Computed values

[r2SCAN meta-GGA] KNaO6Ru2 (C2/c) (remark: not the ground state): mean atomic volume = 19 A^3/atom
[DFT (PBEsol)] NbSnY (P4/nmm): mean atomic volume = 23 A^3/atom
[PET-OMat-S (machine-learned potential)] CoGeZr2 (P2_1/m): mean atomic volume = 18 A^3/atom
[DFT (PBEsol)] NiO6SbSr2 (Fm-3m): mean atomic volume = 12 A^3/atom
[DFT (PBEsol)] Al8Ga3InY4 (I4/mmm): mean atomic volume = 19 A^3/atom
[PET-MAD-S 1.6 (machine-learned potential)] GaMg (Cmcm): mean atomic volume = 20 A^3/atom [observed: GaMg (I41/a): volume = 19.16 Å³/atom (diffraction)]
[r2SCAN meta-GGA] AuLa3Rh (Cmcm): mean atomic volume = 30 A^3/atom
[r2SCAN meta-GGA] Ta4Pt4Al3In (P-43m): mean atomic volume = 19 A^3/atom
[HSE06 hybrid DFT] Mg5SrTe6 (C2/m): mean atomic volume = 28 A^3/atom
[DFT (PBEsol)] C2Cr4PZn (P-6m2): mean atomic volume = 10 A^3/atom
[PET-MAD-S 1.6 (machine-learned potential)] Pb4Se3Te (P4/mmm): mean atomic volume = 31 A^3/atom
[r2SCAN meta-GGA] Hg4N2ICl (P63/mmc): mean atomic volume = 27 A^3/atom